PBEsol run on LaRhGe (I41md), (110) surface, 12.2 Å film finished: specific surface energy = 1.1 J/m2
PBEsol run on RhV2W (P4/mmm) (remark: doubtful) finished: average band velocity magnitude at EF = 2.665 10⁵ m/s
HSE06 run on InKTe2 (I4/mcm), (100) surface plane, thickness t = 12.8 Å finished: average nearest-neighbor distance ⟨dNN⟩ = 3.029 angstrom, film thickness (nucleus to nucleus) = 11.87 angstrom, minimum atomic pair distance r_min = 2.810 angstrom
HSE06 run on calcium zirconate (CaZrO3) (Cmcm), (010) surface plane, thickness t = 20.7 Å finished: conduction band minimum below the vacuum level = 1.1 eV
rVV10 run on AsITe (P2_1/m), nanosheet, 1 ML finished: cleavage energy = 0.3 J/m2
PBEsol run on Mo5Ag (C2/m) finished: volume per atom = 16 Å³ per atom
r2SCAN run on CaIn9Sc2 (P4/mmm), neutral In monovacancy (site 2 of 4), 24-atom supercell, referenced to the pure elements (remark: doubtful) finished: defect formation enthalpy ΔHf = 0.8 eV
TM run on SrPtCu4 (P-6m2) finished: density of states N(E) averaged over approximately EF ± 0.4 eV = 0.290 states/eV per atom
EV93 run on Al5As6In (C2), (100) surface plane, thickness t = 6.1 Å finished: ionization potential = 5.2 eV
r2SCAN run on L10 VIr (P4/mmm), Pb substituting for Ir, 1 in 16 finished: density of states N(E) averaged over approximately EF ± 0.4 eV = 0.869 states/eV per atom
PBEsol run on CsS2Sc (P6_3/mmc) finished: electron effective mass m* = 0.52 m_e
N12 run on Hf2IrPd (Cmcm), (010) surface plane, thickness t = 9.6 Å finished: calculated VBM–CBM gap = 0.0 eV
HSEsol+SOC run on Sr2HgGe (Fm-3m) finished: calculated VBM–CBM gap = 0.0 eV
PBEsol run on Ag8Cr (I4/mmm), neutral Ag monovacancy (next to 11 Ag and 1 Cr), supercell of 27 atoms (remark: doubtful) finished: spin polarisation of the electronic states near the Fermi level = -0.65 %
r2SCAN+rVV10 run on Co2B (I4/mcm) finished: density of states N(E) averaged over approximately EF ± 0.4 eV = 0.649 states/eV per atom, spin polarisation of the electronic states near the Fermi level = -60.04 %, largest atomic spin magnetic moment = 1.444 Bohr magnetons; vs expt.: ordered moment 0.8 μB (tetragonal CuAl2-type, for Co)
rVV10 run on S6SnTiZr (P3m1), substitutional Ta impurity at the Ti site, site fraction 1/4 finished: calculated E_gap (HOMO-LUMO) = 0.000 eV
r2SCAN run on MgPt2In (P4/mmm), Pb substituting for In, 1 in 8 finished: energy of substitution = 1.5 eV
HISS run on Hf2NbO8Ti (P1), neutral O monovacancy (site 4 of 4), supercell of 36 atoms finished: net spin magnetisation per cell = 3 Bohr magnetons, largest atomic spin magnetic moment = 0.751 Bohr magnetons
HSE12 run on EuFSbZn (P4/nmm), (100) surface plane, thickness t = 8.5 Å finished: calculated VBM–CBM gap = 1.2 eV
PBEsol+SOC run on Fe2ScV (P4/mmm), (110) surface plane, thickness t = 6.2 Å (remark: doubtful: it includes the strain energy of another functional's geometry) finished: specific surface energy = 2.4 J/m2
PBEsol+D3 run on Hg3Te4Zn (R3m) finished: calculated VBM–CBM gap = 0.0 eV
HSE06 run on S3Te5Zn8 (Pm), neutral S monovacancy (site 3 of 3), supercell of 32 atoms finished: calculated max. energy gap near EF = 1.205 eV, calculated E_gap (HOMO-LUMO) = 1.205 eV
PBEsol+DMFT run on MgCoGe (P4/nmm), Ir substituting for Co, 1 in 8 finished: long-time d-shell moment in the paramagnet (maximum over sites) = 0.183 Bohr magnetons, max. d-shell μ_inst = 1.373 Bohr magnetons
r2SCAN run on GeSi3Sr2Zn4 (P-4m2), neutral O interstitial, supercell of 30 atoms finished: maximum host-atom displacement = 0.455 angstrom
r2SCAN+SOC run on BiLa2N (P4/nmm), (100) surface plane, thickness t = 11.9 Å finished: work function φ = 2.7 eV
WC run on Y3Si2 (P4/mbm), Al substituting for Si, 25% Al finished: density of states N(E) averaged over approximately EF ± 0.4 eV = 0.878 states/eV per atom
PBEsol run on Ti2MnPd9 (P4/mmm), Mg substituting for Mn, 1 in 4 finished: energy of substitution = -1.2 eV
LDA run on Ru7Co (P-6m2), (11-20) surface, 6.7 Å film finished: total magnetic moment per atom = 0.1 μB/atom
vdW-DF2 run on Cr2PdTe4 (I4_1/amd), substitutional Ti impurity at the Cr site, site fraction 1/8 finished: density of states N(E) averaged over approximately EF ± 0.4 eV = 0.520 states/eV per atom, spin polarisation of the electronic states near the Fermi level = 21.16 %, net spin magnetisation per cell = 18.16 Bohr magnetons, largest atomic spin magnetic moment = 2.770 Bohr magnetons
HSE06 run on In5N2P3 (Cm), (010) surface plane, thickness t = 3.9 Å finished: calculated VBM–CBM gap = 2.5 eV
MVS run on TiRuAgAl (I-4m2), neutral Ag-on-Ti antisite, 36-atom cell finished: density of states N(E) averaged over approximately EF ± 0.4 eV = 0.477 states/eV per atom
r2SCAN-L run on Si7Ti10 (P-31m) finished: density of states N(E) averaged over approximately EF ± 0.4 eV = 0.724 states/eV per atom